With PET-MAD-S 1.6 (machine-learned potential), we obtain for Ti2ZrN3 [P2/m] a bulk modulus K of 242 GPa.

With DFT-PBEsol, we obtain for Al3P2As [P3m1] a bulk modulus K of 82 GPa.

Calculations on rock-salt TiN [Fm-3m] with DFT-PBEsol yield a bulk modulus K of 302 GPa. Experimentally, it has a bulk modulus of 270 GPa (polycrystal, 298 K).

Calculations on Ta2GeSi3 [Amm2] with SevenNet-0 (machine-learned potential) yield a bulk modulus K of 164 GPa.

With DFT-r2SCAN, we obtain for KSnP [P6_3mc] (lattice parameters set to KSnAs values) a bulk modulus K of 23 GPa.

Calculations on MgGaB2C2 [Pmm2] with PET-OMat-S (machine-learned potential) yield a bulk modulus K of 109 GPa.

Calculations on AlCu [Pm-3m] with CHGNet 0.3.0 (machine-learned potential) (remark: doubtful: the cell is unstable against strain in DFT) yield a bulk modulus K of 120 GPa.

With PET-OMAD-S (machine-learned potential), we obtain for CdBe3Se2Te2 [Pm] a bulk modulus K of 60 GPa.

With DFT (LDA), we obtain for MnCl2 [R-3m] (lattice parameters set to CoCl2 values) a bulk modulus K of 63 GPa. When unstrained MnCl2 (R-3m) is measured, the bulk modulus is 17.8 GPa.

With DFT-PBEsol, we obtain for ScN [P63mc] (on the lattice of InN) a bulk modulus K of 101 GPa. Experiment gives ScN (Fm-3m) a bulk modulus of 221 GPa (powder, synchrotron XRD in a diamond anvil cell to 53.9 GPa).

With DFT-PBEsol, we obtain for MgCuZnO3 [P3m1] (lattice parameters set to MgCdZnO3 values) a bulk modulus K of 74 GPa.

With DFT-PBE, we obtain for La2Pb [P6_3/mmc] a bulk modulus K of 44 GPa.